Calculated properties

At the r²SCAN level, Sb incorporated on the Se sublattice in Pb2SnS2Se in P-3m1, no. 164 (sublattice concentration 1/4) shows a lattice parameter a of 4.224 angstrom, a c lattice constant of 10.43 angstrom, a mean dopant-site bond length (CN = 6) of 3.076 angstrom and a relative change in volume per atom of -0.025 %.
According to r²SCAN, CuInS2 in R3m, no. 160 has a lattice parameter a of 3.919 angstrom and a c lattice constant of 19.17 angstrom.
At the r²SCAN level, PdAuAg4 in C2/m, no. 12 shows a lattice parameter a of 9.062 angstrom, a lattice parameter b of 4.113 angstrom and a c lattice constant of 5.712 angstrom.
According to PBEsol, Gd incorporated on the Y sublattice (6-fold site) in Y3InN2 in P6_3/mmc, no. 194 (sublattice concentration 1/18) has a lattice parameter a of 3.471 angstrom, a c lattice constant of 21.29 angstrom, a mean dopant-site bond length (CN = 6) of 2.489 angstrom and a relative change in volume per atom of 0.242 %.
According to r²SCAN, TiNiCu4Al2 in Pmmm has a lattice parameter a of 3.442 angstrom, a lattice parameter b of 5.338 angstrom and a c lattice constant of 5.526 angstrom.
At the r²SCAN level, Cd8Se3Te5 in P3m1, no. 156 shows a lattice parameter a of 4.527 angstrom and a c lattice constant of 29.59 angstrom.
According to r²SCAN, Br incorporated on the Te sublattice (site 7 of 8) in MgCd6HgTe8 in Pm, no. 6 (sublattice concentration 1/16) has a lattice parameter a of 8.037 angstrom, a lattice parameter b of 4.660 angstrom, a c lattice constant of 15.37 angstrom, a mean dopant-site bond length (CN = 4) of 2.957 angstrom and a relative change in volume per atom of 0.945 %.
According to r²SCAN, Ba2Mg3In4Al in P-4m2, no. 115 has a lattice parameter a of 4.801 angstrom and a c lattice constant of 12.45 angstrom.
At the r2SCAN+D3(BJ) level, Ga incorporated on the Se sublattice in AgSe2NbO7 in Cmcm, no. 63 (sublattice concentration 1/8) shows a lattice parameter a of 10.87 angstrom, a lattice parameter b of 7.455 angstrom, a c lattice constant of 7.298 angstrom, a mean dopant-site bond length (CN = 3) of 1.860 angstrom and a relative change in volume per atom of -2.930 %.
According to r²SCAN, Ce incorporated on the La sublattice in CaLa2CoBi in P2/m, no. 10 (sublattice concentration 1/12) has a lattice parameter a of 5.141 angstrom, a lattice parameter b of 5.066 angstrom, a c lattice constant of 5.612 angstrom, a mean dopant-site bond length (CN = 2) of 2.136 angstrom and a relative change in volume per atom of 0.214 %.
At the r2SCAN+D3(BJ) level, O substituting for F (site 2 of 6) in BaRh2F12 in P-1 (1 in 24) shows a lattice parameter a of 4.876 angstrom, a lattice parameter b of 4.896 angstrom, a c lattice constant of 8.892 angstrom, an average distance from the dopant site to its nearest neighbor of 1.748 angstrom and a relative change in volume per atom of 0.109 %.
According to r²SCAN, Cd incorporated on the In sublattice (next to 4 Sb) in In2Al2AsSb3 in Pm, no. 6 (sublattice concentration 1/8) has a lattice parameter a of 7.235 angstrom, a lattice parameter b of 4.336 angstrom, a c lattice constant of 7.688 angstrom, a mean dopant-site bond length (CN = 4) of 2.768 angstrom and a relative change in volume per atom of -0.425 %.
At the r²SCAN level, V4Rh in C2/m, no. 12 shows a lattice parameter a of 12.00 angstrom, a lattice parameter b of 4.159 angstrom, a c lattice constant of 2.671 angstrom, a crystallographic density D_x of 7.702 g/cm3, an average distance from each atom to its closest neighbor of 2.498 angstrom and a conventional unit cell angle β of 97.21 deg.
At the r²SCAN level, La2Pd4Sb3As in P-4m2, no. 115 shows a lattice parameter a of 4.655 angstrom and a c lattice constant of 10.25 angstrom.
At the r²SCAN level, Sn incorporated on the Sb sublattice (site 6 of 7) in In2Al6AsSb7 in P3m1, no. 156 (sublattice concentration 1/28) shows a lattice parameter a of 4.376 angstrom, a c lattice constant of 28.93 angstrom, a mean dopant-site bond length (CN = 4) of 2.679 angstrom and a relative change in volume per atom of -0.034 %.
At the r²SCAN level, LaIrO4 in P2_1/c, no. 14 shows a lattice parameter a of 7.625 angstrom, a lattice parameter b of 5.578 angstrom, a c lattice constant of 7.589 angstrom, a crystallographic density D_x of 8.296 g/cm3, an average distance from each atom to its closest neighbor of 2.014 angstrom and a conventional unit cell angle β of 101.5 deg.
According to r2SCAN+D3(BJ), VPt4SSe9 in P3m1 has a lattice parameter a of 3.687 angstrom and a c lattice constant of 26.31 angstrom.
At the r²SCAN level, Pd2Sn3 in P63/mmc shows a lattice parameter a of 4.352 angstrom and a c lattice constant of 13.11 angstrom.
According to r2SCAN+D3(BJ), 3R-WS2 in R3m has a lattice parameter a of 3.171 angstrom, a c lattice constant of 18.56 angstrom, a crystallographic density D_x of 7.645 g/cm3, an average distance from each atom to its closest neighbor of 2.405 angstrom and an average spacing between neighboring layers of 6.185 angstrom. Experimentally, WS2 (R3m) has a = 3.149, c = 18.434 Å (3R) and a density of 7.73 g/cm³ (3R).
According to r²SCAN, Ag incorporated on the Fe sublattice in B2 FeSi (x_Ag = 6.25%) has a lattice parameter a of 2.757 angstrom, a mean dopant-site bond length (CN = 8) of 2.487 angstrom and a relative change in volume per atom of 3.346 %.
According to PBEsol, Mn2Fe5Co in P3m1, no. 156 has a lattice parameter a of 2.436 angstrom, a c lattice constant of 15.46 angstrom, a crystallographic density D_x of 9.368 g/cm3, an average distance from each atom to its closest neighbor of 2.380 angstrom and a shortest nearest-neighbor distance of 2.366 angstrom.
At the r2SCAN+D3(BJ) level, Sb incorporated on the Se sublattice (site 1 of 2) in Hf5S6Se4 in C2/m, no. 12 (sublattice concentration 1/12) shows a lattice parameter a of 13.55 angstrom, a lattice parameter b of 3.677 angstrom, a c lattice constant of 14.25 angstrom, a mean dopant-site bond length (CN = 3) of 2.892 angstrom and a relative change in volume per atom of -0.264 %.
At the r²SCAN level, Co incorporated on the Pt sublattice in Ba6PtAs2 in P-1, no. 2 (sublattice concentration 1/4) shows a lattice parameter a of 4.710 angstrom, a lattice parameter b of 9.688 angstrom, a c lattice constant of 10.67 angstrom, a mean dopant-site bond length (CN = 6) of 3.071 angstrom and a relative change in volume per atom of -0.358 %.
According to r²SCAN, MnGa4 in Im-3m, no. 229 has a lattice parameter a of 5.569 angstrom. In experiments on it, a = 5.596 Å (cubic PtHg4 type, 300 K, powder X-ray diffraction).